Simulation summary

According to DFT-PBE, CdF2 [P4_2/mnm, no. 136] (-1.2% biaxial strain in the (001) plane) has a mean atomic volume of 16 Å³ per atom. Experimentally, unstrained CdF2 (Fm-3m) has a volume of 13.03 Å³/atom (diffraction).
At the PET-OMat-S (machine-learned potential) level, Zn4SnGeSi2N8 [P1, no. 1] (-2% biaxial strain in the (001) plane) shows a mean atomic volume of 11 Å³ per atom.
According to DFT-PBEsol, TiGeSi2O8 [Immm, no. 71] (+1% biaxial strain in the (100) plane) has a mean atomic volume of 9 Å³ per atom.
At the DFT-PBEsol level, Ge2CO6 [C2, no. 5] shows a me* of 0.52 m₀.
At the optB88-vdW level, PtNi5 [P2/m, no. 10] (+2.25% uniaxial strain along [010], other dimensions held) shows a N(E) within ~0.2 eV of EF of 1.701 states/eV per atom, a near-EF spin polarization of -75.42 % and a largest atomic spin magnetic moment of 0.701 μB.
According to DFT-PBEsol, Nd2Li3Ag [R-3m, no. 166] (+2% uniaxial strain along [0001]) has a mean transverse normal strain of -0.442 %.
According to DFT-r2SCAN, TaNb2W3C5 [Cm] has a shortest center-to-vertex distance in the C coordination polyhedron of 2.061 angstrom and a longest C–X distance (X = first-shell neighbor) of 2.267 angstrom.
According to DFT-PBEsol, RuCoNi2 [P-6m2, no. 187] has a total magnetic moment per atom of 0.7 μ_B/atom.
According to DFT-PBEsol, a sheet of Zr2P2ClBr (+1% biaxial strain in its plane) has an E_strained − E_unstrained of 0.444 meV per atom and an average in-plane stress σ2D (+ tensile, − compressive) of 0.648 N/m.
According to MACE-MPA-0 (machine-learned potential), PdCo4Si10 [I4/mmm, no. 139] has an elastic modulus C44 of 78.55 GPa.
According to DFT-PBE, Sc4InN5 [R-3m, no. 166] (-3% biaxial strain in the (0001) plane) (remark: doubtful) has an E_strained − E_unstrained of 32.37 meV per atom.
According to RPBE, Cd4Se3S [Pm-3m, no. 221] has a mean atomic volume of 24 Å³ per atom.
At the DFT-PBE level, InAl2As3 [P3m1, no. 156] shows a theoretical Eg of 0.9 eV.
At the DFT (LDA) level, MnSbTe3 [C2/m, no. 12] shows a mean atomic volume of 28 Å³ per atom.
According to GW (G0W0@PBE), SnC7 [P-43m, no. 215] has a theoretical Eg of 2.4 eV.
According to rSCAN, Ti3SeS2 [P-6m2, no. 187] (+0.5% uniaxial strain along [0001]) has a theoretical Eg of 0.0 eV.
According to DFT-PBE, Pt3CoAl4 [R3, no. 146] has a N(E) within ~0.2 eV of EF of 0.597 states/eV per atom.
At the DFT-PBE level, Ag [Fm-3m] shows a mean atomic volume of 18 Å³ per atom. In experiments on it, the volume is 17.06 Å³/atom (diffraction).
According to GFN1-xTB (tight binding), Mo3SnS4Se4 [Pmm2] (-0.75% biaxial strain in the (010) plane) (remark: doubtful: it relaxed to a cell whose proportions differ from the given one's by over 8%) has a theoretical Eg of 0.0 eV.
According to PET-OMAD-S (machine-learned potential), TiAl2 [Cmmm] (+2% uniaxial strain along [010], other dimensions held) has a frequency of the lowest Γ-point optical mode (negative values denote imaginary frequencies) of 206.0 cm-1.
At the DFT-PBE level, InAuSb2 [C2/m, no. 12] shows a mean atomic volume of 25 Å³ per atom.
According to optB88-vdW, 4H-Ge [P6_3/mmc, no. 194] has a frequency of the lowest Γ-point optical mode (negative values denote imaginary frequencies) of 45.67 cm-1.
At the PET-MAD-S 1.6 (machine-learned potential) level, Sc6InN7 [Immm, no. 71] (remark: without LO-TO splitting) shows a highest Γ-point phonon frequency of 653 cm-1.
According to DFT-PBE, Ba2TiSnO6 [P4/mmm, no. 123] (-2% biaxial strain in the (110) plane) has a mean atomic volume of 14 Å³ per atom.